Simulation summary

barium gadolinium indium telluride Ba<sub>2</sub>GdInTe<sub>5</sub> (Cmc2<sub>1</sub>) by LAK => length of lattice vector a 4.648 Å, unit cell dimension b 20.946 Å, c 14.602 Å; vs experimental value: a = 4.501, b = 20.064, c = 14.078 Å (153 K, diffraction, on the paper's own axes)
strontium iron arsenide SrFe<sub>2</sub>As<sub>2</sub> (I4/mmm) by MS2 => length of lattice vector a 3.931 Å, c 12.442 Å; vs experimental value: a = 3.929, c = 12.317 Å
zircon-type YbPO<sub>4</sub> by vdW-DF-cx => length of lattice vector a 6.841 Å, c 6.009 Å; vs experimental value: a = 6.809, c = 5.964 Å (xenotime)
barium samarium copper oxide BaSm<sub>2</sub>CuO<sub>5</sub> (Pnma) by r2SCAN+D3 => length of lattice vector a 12.328 Å, unit cell dimension b 5.740 Å, c 7.259 Å; vs experimental value: a = 12.405, b = 5.744, c = 7.283 Å (diffraction, on the paper's own axes)
Magnéli phase V<sub>5</sub>O<sub>9</sub> by DFT (PBEsol) => length of lattice vector a 5.440 Å, unit cell dimension b 6.976 Å, c 8.300 Å, lattice angle α 69.15 deg, crystallographic angle β 75.27 deg, unit-cell parameter γ 70.69 deg; vs experimental value: a = 5.467, b = 7.007 Å (X-ray diffraction, on the paper's own axes)
L21 Ni<sub>2</sub>HfSn by hybrid DFT (HSE06) => length of lattice vector a 6.230 Å; vs experimental value: a = 6.24 Å (diffraction)
zinc-blende GaSb (F-43m) by MS2 => length of lattice vector a 6.130 Å; vs experimental value: a = 6.094 Å (300 K)
scandium chloride ScCl<sub>3</sub> (R-3) by SCAN => length of lattice vector a 6.387 Å, c 18.052 Å; vs experimental value: a = 6.384, c = 17.78 Å (BiI3 type)
cryolite-type K<sub>3</sub>YF<sub>6</sub> (P2<sub>1</sub>/c) by DFT (PBEsol) => length of lattice vector a 6.283 Å, unit cell dimension b 6.538 Å, c 10.853 Å, crystallographic angle β 124.26 deg; vs experimental value: a = 6.338, b = 6.543 Å (single crystal, single-crystal X-ray diffraction, on the paper's own axes)
magnesium bromide MgBr<sub>2</sub> (P-3m1) by rev-vdW-DF2 => length of lattice vector a 3.847 Å, c 6.260 Å; vs experimental value: a = 3.81, c = 6.26 Å (powder X-ray diffraction)
tetragonal LaC2 (I4/mmm) by DFT-LDA => length of lattice vector a 3.859 Å, c 6.495 Å; vs experimental value: a = 3.95, c = 6.585 Å (body-centred tetragonal)
fluorite-type CoSi<sub>2</sub> by DFT (PBEsol) => length of lattice vector a 5.315 Å; vs experimental value: a = 5.365 Å (fluorite, 298 K)
tetragonal Fe<sub>2</sub>B by DFT (PBE) => length of lattice vector a 5.048 Å, c 4.232 Å; vs experimental value: a = 5.132 Å (tetragonal)
cesium cerium cadmium selenide CsCeCdSe<sub>3</sub> (Cmcm) by AM05 => length of lattice vector a 4.379 Å, unit cell dimension b 16.125 Å, c 11.315 Å; vs experimental value: a = 4.388, b = 15.758, c = 11.424 Å (153 K, diffraction, on the paper's own axes)
baghdadite (Ca<sub>3</sub>ZrSi<sub>2</sub>O<sub>9</sub>) by DFT (PBEsol) => length of lattice vector a 7.355 Å, unit cell dimension b 10.164 Å, c 10.381 Å, crystallographic angle β 91.12 deg
skutterudite IrSb<sub>3</sub> by r2SCANh => length of lattice vector a 9.290 Å; vs experimental value: a = 9.251 Å (skutterudite)
full-Heusler Ru<sub>2</sub>VGe by r2SCAN0 => length of lattice vector a 5.946 Å
potassium copper indium selenide K<sub>2</sub>CuIn<sub>3</sub>Se<sub>6</sub> (C2/c) by DFT (r2SCAN) => length of lattice vector a 11.554 Å, unit cell dimension b 11.565 Å, c 21.407 Å, crystallographic angle β 97.84 deg
EuPd2Si2 (I4/mmm) by r2SCANh => length of lattice vector a 4.246 Å, c 9.900 Å; vs experimental value: a = 4.16 Å (50 K)
barium thulium copper oxide BaTm<sub>2</sub>CuO<sub>5</sub> (Pnma) by revPBE => length of lattice vector a 12.184 Å, unit cell dimension b 5.678 Å, c 7.220 Å; vs experimental value: a = 12.101, b = 5.628, c = 7.079 Å (diffraction, on the paper's own axes)
fcc Rh by vdW-DF-cx => length of lattice vector a 3.788 Å; vs experimental value: a = 3.803 Å (fcc, 293 K)
KLuW2O8 (C2/c) by revPBE+D3 => length of lattice vector a 10.712 Å, unit cell dimension b 10.276 Å, c 7.552 Å, crystallographic angle β 130.91 deg; vs experimental value: a = 10.576, b = 10.214, c = 7.487 Å (single crystal, single-crystal X-ray diffraction, on the paper's own axes)
delta-NaAsSe<sub>2</sub> by r2SCAN-L => length of lattice vector a 5.870 Å, unit cell dimension b 24.299 Å, c 11.942 Å; vs experimental value: a = 5.83, b = 24.27, c = 11.82 Å (diffraction, on the paper's own axes)
barium boride BaB<sub>6</sub> (Pm-3m) by DFT (r2SCAN) => length of lattice vector a 4.268 Å; vs experimental value: a = 4.268 Å (cubic hexaboride)